tetragonal LiMnAs (P4/nmm, No. 129) by DFT-PBE => volumetric mass density 4.32 g/cm^3, cohesive energy per atom 3.27 eV per atom; vs measured: density 4.02 g/cm³ (LiMnP type, measured density)
monoclinic CsNpO4 (P2_1/c, No. 14) by DFT-PBE => magnetic moment 0.0 μ_B/atom
hexagonal TiTa4SiC4 (P6_3mc, No. 186), spin-unpolarized by DFT-PBE => volumetric mass density 11.67 g/cm^3, cohesive energy per atom 8.01 eV per atom, DOS(EF) 0.42 per eV per atom
orthorhombic ReRu (Pmma, No. 51) by DFT-r2SCAN => G-modulus 212 GPa, tensile modulus 534 GPa
orthorhombic Ca2MgP2 (Ibam, No. 72) by LAK => volume per atom 24 Å^3/atom
orthorhombic IrAsS (Pca2_1, No. 29) by DFT-HSE06 => calculated min. direct gap 3.06 eV
Li5Ni3O8 (C2/m) by DFT-r2SCAN => largest atom-resolved magnetic moment 0.85 μ_B, saturation magnetic polarisation Js 0.00 T, magnetic energy difference ΔE = E_other − EFM (lowest-energy other order) -1 meV per magnetic atom
orthorhombic ReCoB (Pnma, No. 62) by DFT-r2SCAN => volumetric mass density 14.49 g/cm^3, decomposition energy (negative if stable) 27 meV atom⁻¹, cohesive energy per atom 6.37 eV per atom, DOS(EF) 0.62 per eV per atom
orthorhombic KTaS5 (C222_1, No. 20) by r2SCAN+rVV10 => formation energy -0.9 eV per atom
monoclinic CaPu2O6 (C2/c, No. 15), pH: 7 by a Pourbaix diagram (r2SCAN, with tabulated energies of ions and oxides) => Pourbaix decomposition energy at pH 7 and 1.23 V 0.08 eV per atom, mole fraction of constituent elements other than O and H leached or evolved as gas at 1.23 V, pH 7 33 %, volume of O-bearing solid corrosion products normalized to the volume of material consumed (pH 7, 1.23 V) 0.7
monoclinic Cs2Zn3TeS3 (Cc, No. 9) by r2SCAN+rVV10 => volumetric mass density 4.61 g/cm^3
orthorhombic Cu2ZnSnSe2S2 (Fmm2, No. 42) by DFT-r2SCAN => volumetric mass density 5.17 g/cm^3, decomposition energy (negative if stable) 21 meV atom⁻¹, cohesive energy per atom 3.45 eV per atom
hexagonal CrAl8 (P6_3/mcm, No. 193) by DFT-r2SCAN => formation energy 0.0 eV per atom
rhombohedral HfGeBr6 (R-3, No. 148) by HSE06+D3 => calculated VBM–CBM gap 2.8 eV
rhombohedral Li4Ni3GaGe2 (R3m, No. 160) by a learned potential, on a structure that the potential relaxed and DFT didn't => volume of the MLFF-optimized structure without DFT optimization 12.39 Å^3/atom, MLFF formation energy E_form of the MLFF-optimised structure without DFT re-optimisation -0.385 eV per atom, ML-potential decomposition energy (negative if stable, structure relaxed by the potential and not by DFT) 21 meV atom⁻¹
tetragonal ZnSe2 (P-42_1m, No. 113) by r2SCAN+D4 => calculated min. direct gap 1.82 eV